DFT-LDA run on InGa2AlP4 (Pmm2), Mg substituting for In, 1 in 4 finished: calculated widest gap in the density of states around EF = 1.331 eV, calculated HOMO-LUMO energy gap ΔEHL = 0.000 eV
r²SCAN run on CaMgW2O8 (#82) finished: calculated band gap = 3.93 eV
GGA-PBEsol run on HgZn2Se3 (#9), S_Se defect (site 2 of 3), 1-in-18 replacement finished: substitution energy = -0.16 eV
HSE run on Rb2TiCl4Br2(100) slab (#139), 10.7 Å thick finished: calculated minimum direct band gap = 3.176 eV
r²SCAN run on HfNbTi2C4 (#8) finished: calculated band gap = 0.00 eV
HSE run on Pd9CuBi2 (#123), Sb_Bi defect, 1-in-4 replacement finished: near-Fermi-level density of states (DOS, window half-width ≈ 0.4 eV) = 0.429 states/eV per atom
rSCAN run on CaIrO3 (#63) finished: calculated band gap = 0.00 eV [experimental value: band gap = 0.34 eV (post-perovskite, resistivity)]
WC run on PtCu3 (Pm-3m), Ta substituting for Pt, 1 in 8 finished: near-Fermi-level density of states (DOS, window half-width ≈ 0.4 eV) = 0.447 states/eV per atom